Q: What does r²SCAN give for monoclinic In5Al3P3As5 (Pm)?
A: The lattice parameter along the a axis is 7.170 Å, the unit-cell edge length b is 4.137 Å and the c-axis lattice parameter is 13.60 Å.

Task: estimate the r²SCAN result for Y4As3Te (P63/mmc).
Answer: lattice parameter along the a axis 4.164 Å and c-axis lattice parameter 27.54 Å

Task: estimate the r²SCAN result for Mo substituting for Rh in L12 TaRh3 (Pm-3m) (1 in 24).
Answer: lattice parameter along the a axis 3.872 Å, average bond length at the dopant site (12 nearest neighbors) 2.746 Å and volume change per atom 0.605 %

Q: What does r²SCAN give for Ag incorporated on the Ti sublattice (site 1 of 2) in monoclinic HfZrTi2Si8 (Pm) (1 out of 4)?
A: The lattice parameter along the a axis is 7.271 Å, the unit-cell edge length b is 3.619 Å, the c-axis lattice parameter is 7.453 Å, the average bond length at the dopant site (10 nearest neighbors) is 2.807 Å and the volume change per atom is 3.048 %.

Task: estimate the r²SCAN result for rhombohedral Ta4Ti3C7 (R3m).
Answer: lattice parameter along the a axis 3.121 Å and c-axis lattice parameter 53.38 Å

Q: What does r²SCAN give for B incorporated on the Si sublattice (site 3 of 4) in tetragonal ordered Sn0.0625Si0.4375Ge0.5 (P-4m2) (1 out of 14)?
A: The lattice parameter along the a axis is 3.920 Å, the c-axis lattice parameter is 22.48 Å, the average bond length at the dopant site (4 nearest neighbors) is 2.147 Å and the volume change per atom is -2.494 %.

Q: What does r²SCAN give for Ni incorporated on the Cu sublattice in rhombohedral Ag2CuAl2 (R3m) (1 out of 7)?
A: The lattice parameter along the a axis is 2.860 Å, the c-axis lattice parameter is 32.80 Å, the average bond length at the dopant site (12 nearest neighbors) is 2.713 Å and the volume change per atom is -0.293 %.

Q: What does r2SCAN+D3(BJ) give for Bi3Te4 (R-3m)?
A: The lattice parameter along the a axis is 4.564 Å, the c-axis lattice parameter is 40.16 Å, the theoretical density is 7.820 g/cm^3, the average nearest-neighbor distance is 3.108 Å and the average interlayer distance d is 13.39 Å.

In experiments on GeS (amorphous), the density is 3.31 g/cm³.
Task: estimate the r2SCAN+rVV10 result for orthorhombic GeS (Amm2).
Answer: lattice parameter along the a axis 3.581 Å, unit-cell edge length b 8.820 Å, c-axis lattice parameter 8.073 Å, theoretical density 4.091 g/cm^3, average nearest-neighbor distance 2.396 Å and mean S–neighbor distance (3 nearest neighbors) 2.469 Å

Task: estimate the r²SCAN result for monoclinic Pb3TeO4I2 (C2).
Answer: lattice parameter along the a axis 5.748 Å, unit-cell edge length b 13.82 Å and c-axis lattice parameter 5.729 Å

Task: estimate the r²SCAN result for Na substituting for In in CdIn2O4 (I41/amd) (1 in 8).
Answer: lattice parameter along the a axis 6.496 Å, c-axis lattice parameter 9.303 Å, average bond length at the dopant site (6 nearest neighbors) 2.354 Å and volume change per atom 0.794 %

Q: What does r²SCAN give for Cu incorporated on the Ni sublattice in hexagonal Ru3Ni (P-6m2) (1 out of 9)?
A: The lattice parameter along the a axis is 2.679 Å, the c-axis lattice parameter is 8.311 Å, the average bond length at the dopant site (12 nearest neighbors) is 2.639 Å and the volume change per atom is 0.256 %.

Measurements on DyAsO4 (I41/amd) find a = 7.063, c = 6.304 Å (diffraction).
Task: estimate the PBEsol result for tetragonal DyAsO4 (I4_1/amd).
Answer: lattice parameter along the a axis 7.065 Å, c-axis lattice parameter 6.301 Å, theoretical density 6.366 g/cm^3 and average nearest-neighbor distance 1.797 Å

Q: What does r²SCAN give for monoclinic CsHgBrI2 (P2_1/m)?
A: The lattice parameter along the a axis is 8.302 Å, the unit-cell edge length b is 6.922 Å, the c-axis lattice parameter is 8.551 Å, the theoretical density is 4.708 g/cm^3, the average nearest-neighbor distance is 2.882 Å and the β (conventional cell) is 106.7 °.

Q: What does r2SCAN+D3(BJ) give for Pb incorporated on the Bi sublattice (6-fold site) in orthorhombic BiSbTe3 (Pmn2_1) (1 out of 8)?
A: The lattice parameter along the a axis is 4.287 Å, the unit-cell edge length b is 13.17 Å, the c-axis lattice parameter is 12.12 Å, the average bond length at the dopant site (6 nearest neighbors) is 3.227 Å and the volume change per atom is -0.244 %.

Task: estimate the r²SCAN result for Hf incorporated on the Ru sublattice in cubic RuO2 (Pa-3) (1 out of 8).
Answer: lattice parameter along the a axis 4.885 Å, average bond length at the dopant site (6 nearest neighbors) 2.083 Å and volume change per atom 2.940 %

Q: What does r²SCAN give for tetragonal Ti2HfIr2CoAl2 (P-4m2)?
A: The lattice parameter along the a axis is 4.103 Å, the c-axis lattice parameter is 7.039 Å, the theoretical density is 10.81 g/cm^3, the average nearest-neighbor distance is 2.643 Å and the mean Al–neighbor distance (13 nearest neighbors) is 2.800 Å.

Q: What does r²SCAN give for W incorporated on the vanadium sublattice in cubic VIr3 (Pm-3m) (1 out of 8)?
A: The lattice parameter along the a axis is 3.818 Å, the average bond length at the dopant site (12 nearest neighbors) is 2.710 Å and the volume change per atom is 0.642 %.

Q: What does rVV10 give for orthorhombic ZrNb2MoS8 (Imm2)?
A: The lattice parameter along the a axis is 3.379 Å, the unit-cell edge length b is 24.48 Å and the c-axis lattice parameter is 5.909 Å.

Q: What does r²SCAN give for Hf incorporated on the Lu sublattice in trigonal LuAuAl (P31m) (1 out of 9)?
A: The lattice parameter along the a axis is 7.105 Å, the c-axis lattice parameter is 4.033 Å, the average bond length at the dopant site (11 nearest neighbors) is 3.059 Å and the volume change per atom is -1.024 %.

Q: What does r²SCAN give for Cd incorporated on the Ga sublattice (site 1 of 3) in trigonal ordered Ga0.5Al0.5As (P3m1) (1 out of 12)?
A: The lattice parameter along the a axis is 4.005 Å, the c-axis lattice parameter is 19.88 Å, the average bond length at the dopant site (4 nearest neighbors) is 2.586 Å and the volume change per atom is 0.816 %.

Q: What does r²SCAN give for monoclinic La2Pd3Ge5 (C2/c)?
A: The lattice parameter along the a axis is 11.99 Å, the unit-cell edge length b is 12.25 Å and the c-axis lattice parameter is 6.244 Å.

Q: What does r²SCAN give for Sc5SiS5 (C2/m)?
A: The lattice parameter along the a axis is 11.77 Å, the unit-cell edge length b is 5.247 Å and the c-axis lattice parameter is 7.424 Å.

Q: What does r²SCAN give for tetragonal PtAg3Zn4 (P4/mmm)?
A: The lattice parameter along the a axis is 2.925 Å, the c-axis lattice parameter is 14.20 Å, the theoretical density is 10.67 g/cm^3, the average nearest-neighbor distance is 2.706 Å and the minimum interatomic distance is 2.645 Å.

In experiments on MgGeO3 (ilmenite, R-3), the density is 4.97 g/cm³.
Q: What does HSE06 give for post-perovskite MgGeO3?
A: The lattice parameter along the a axis is 2.805 Å, the unit-cell edge length b is 9.333 Å, the c-axis lattice parameter is 6.920 Å, the theoretical density is 5.314 g/cm^3, the average nearest-neighbor distance is 1.925 Å and the mean Ge–neighbor distance (6 nearest neighbors) is 1.900 Å.

Task: estimate the r²SCAN result for Pt incorporated on the Ir sublattice in tetragonal Mg6IrZn (I4/mmm) (with 20% platinum).
Answer: lattice parameter along the a axis 4.548 Å, c-axis lattice parameter 14.55 Å, average bond length at the dopant site (8 nearest neighbors) 2.742 Å and volume change per atom 0.638 %

Task: estimate the r²SCAN result for Cu substituting for Mn in V6MnIn (Pm-3) (1 in 4).
Answer: lattice parameter along the a axis 4.795 Å, average bond length at the dopant site (12 nearest neighbors) 2.716 Å and volume change per atom 0.781 %

Q: What does r²SCAN give for orthorhombic V3Pd5 (Cmmm)?
A: The lattice parameter along the a axis is 7.697 Å, the unit-cell edge length b is 7.816 Å and the c-axis lattice parameter is 3.758 Å.

Task: estimate the r²SCAN result for hexagonal SrPd3Au2 (P6/mmm).
Answer: lattice parameter along the a axis 5.523 Å and c-axis lattice parameter 4.466 Å

Task: estimate the r²SCAN result for tetragonal Mg3YPd4 (P4/mmm).
Answer: lattice parameter along the a axis 4.640 Å and c-axis lattice parameter 6.425 Å

Task: estimate the r²SCAN result for Pt substituting for Ga in rock-salt GaTe (Fm-3m) (1 in 27).
Answer: lattice parameter along the a axis 5.858 Å, average bond length at the dopant site (6 nearest neighbors) 2.763 Å and volume change per atom -0.499 %

Task: estimate the r²SCAN result for Al incorporated on the Si sublattice in hexagonal SrCu3Si2 (P6_3/mmc) (1 out of 12).
Answer: lattice parameter along the a axis 4.039 Å, c-axis lattice parameter 14.42 Å, average bond length at the dopant site (7 nearest neighbors) 2.527 Å and volume change per atom 0.800 %